compound  space group  system  functional  remark  result  experiment
Hf2Zr2CrN5  Immm, #71  ferromagnetic (001) sheets with alternating magnetization  HSE06  -  average DOS within approximately ±0.4 eV of the Fermi level 0.240 states/eV per atom; largest local magnetic moment (spin contribution) 2.877 μ_B  -
VCr4Mo2  R-3m, #166  -  MACE-MPA-0 (machine-learned potential)  -  formation energy per atom 0.0 eV per atom  -
MgMnZn  P4/nmm, #129  -  TM  -  average DOS within approximately ±0.2 eV of the Fermi level 0.601 states/eV per atom  -
pavonite (AgBi3S5)  -  biaxial ε∥ = -1.5%, (100) plane  HSE06  -  computed band gap Eg 1.2 eV  unstrained AgBi3S5 (C2/m): band gap = 0.6 eV (polycrystal, 295 K, diffuse reflectance absorption edge)
MnCo2Ni  I-4m2, #119  -  PET-OMat-S (machine-learned potential)  -  frequency of the lowest Γ-point optical mode (negative values denote imaginary frequencies) 220.3 cm-1  -
hafnium oxide  Pmn2_1, #31  -  TASK  doubtful  CBM effective mass 1.14 m0  -
Hf2NbGe2  P4/mbm  -  LDA  -  average DOS within approximately ±0.2 eV of the Fermi level 0.435 states/eV per atom  -
FeIrNiGa  F-43m, #216  -  PBEsol  -  total magnetic moment per atom 0.9 Bohr magnetons per atom  -